crystal & space group & case & functional & theoretical E$_{g}$ (direct) [eV] & lab value \\
\hline
SnO & Pmn2$_{1}$ & +1% uniaxial deformation along [001] & LDA (VWN) & 1.888 & unstrained SnO (P4/nmm): smallest direct gap = 2.27 eV \\
LiBaLaTeO$_{6}$ & F$\bar{4}$3m & under an applied pressure of 4 GPa & mBJ & 3.425 & - \\
SiSn & R$\bar{3}$m & - & HSE & 1.125 & - \\
MgZnSe$_{2}$ & R$\bar{3}$m & -2% uniaxial deformation along [0001] & GGA-PBE & 0.547 & - \\
RbNaH$_{2}$O$_{2}$ & Pm & - & GGA-PBE & 2.534 & - \\
KGaSiO$_{4}$ & P6$_{3}$ & - & LDA & 4.173 & - \\
Ge$_{3}$SiO$_{8}$ & R$\bar{3}$ & -2% (10$\bar{1}$0) biaxial strain & r²SCAN & 2.775 & - \\
GeSc2Se2Te2 & Imm2 & - & GGA-PBE & 0.378 & - \\
3C-SiC & F-43m & -0.5% biaxial strain in the (111) plane & GW (G0W0@PBE) & 5.569 & unstrained SiC (3C, F-43m): smallest direct gap = 6.0 eV (298 K) \\
Li$_{8}$SiGeO$_{8}$ & Amm2 & - & PBEsol0 & 6.977 & - \\
MgZnO$_{2}$ & P$\bar{6}$m2 & -0.5% (10$\bar{1}$0) biaxial strain & WC & 2.047 & MgZnO2 (alloy, P63mc): band gap = 4.5 eV (film) \\
TiSiC$_{2}$ & P3m1 & -0.5% (11$\bar{2}$0) biaxial strain & GGA-PBEsol & 0.680 & - \\